How well do first-principles methods describe LiCrS2 (P-3m1)?

Lattice constant a
- calculated, LDA: 3.42 Å
- expt.: 3.464 Å
- expt.: 3.456 Å (diffraction)

Curie-Weiss temperature
- calculated, r2SCAN: -42 K
- expt.: -276 K

Density
- calculated, PBE: 3.27 g/cm³
- calculated, PBEsol: 3.44 g/cm³
- calculated, r²SCAN+rVV10: 3.3 g/cm³
- calculated, r2SCAN: 3.24 g/cm³
- calculated, LDA: 3.473 g/cm³
- expt.: 3.26 g/cm³ (ordered NiAs type, X-ray density, X-ray diffraction)

Volume
- calculated, PBE: 15.6 Å³/atom
- calculated, r²SCAN+rVV10: 15.49 Å³/atom
- calculated, r2SCAN: 15.7 Å³/atom
- calculated, LDA: 14.71 Å³/atom
- calculated, SevenNet-l3i5 (machine-learned potential): 15.92 Å³/atom
- calculated, PBEsol: 14.87 Å³/atom
- expt.: 15.57 Å³/atom (diffraction)

Lattice constant c
- calculated, LDA: 5.81 Å
- expt.: 6.02 Å (diffraction)
- expt.: 6.037 Å (filled CdI2 type, 293 K)
- expt.: 6.037 Å